Calculated properties

Compound & Space group & Case & expt. & Functional & Result \\
\hline
BiRu$_2$AsO$_6$ & R3, no. 146 & - & - & r2SCAN0 & calculated widest gap near the Fermi level 1.922 eV; calculated gap between filled and empty levels 0.824 eV \\
Ga7AlP3As5 & Pm & - & - & MS2 & calculated widest gap near the Fermi level 1.509 eV; calculated gap between filled and empty levels 1.509 eV \\
SiGe2N4 & P21/m & neutral Ge vacancy (site 1 of 2), 28-atom cell & - & hybrid DFT (HSE06) & calculated widest gap near the Fermi level 1.969 eV; calculated gap between filled and empty levels 0.000 eV; largest spin moment on one atom 0.787 μB \\
Ba$_2$LaTaO$_6$ & R-3, no. 148 & - & - & DFT-PBEsol & calculated widest gap near the Fermi level 3.706 eV; calculated gap between filled and empty levels 3.706 eV \\
pyrite-type CdS$_2$ & - & antimony substitutional on sulfur, substitution level 1/16 & - & PBE0 & calculated widest gap near the Fermi level 1.632 eV; calculated gap between filled and empty levels 0.000 eV \\
Ga3Al3P5As & P3m1 & - & - & DFT-PBE & calculated widest gap near the Fermi level 1.273 eV; calculated gap between filled and empty levels 1.273 eV \\
MgZn$_2$O$_3$ & I-4m2, no. 119 & neutral magnesium antisite on the zinc site, (001)-oriented, in-plane biaxial strain of -2.4%, supercell size 30 atoms & MgZn2O3 (alloy, P63mc): band gap = 3.99 eV (film, optical transmission) & DFT-PBE & calculated widest gap near the Fermi level 1.591 eV; calculated gap between filled and empty levels 1.591 eV \\
Ge$_5$Si$_3$ & Pmm2, no. 25 & gallium substitutional on germanium (next to 4 Ge), substitution level 1/20 & - & DFT (r2SCAN) & calculated widest gap near the Fermi level 0.651 eV; calculated gap between filled and empty levels 0.000 eV \\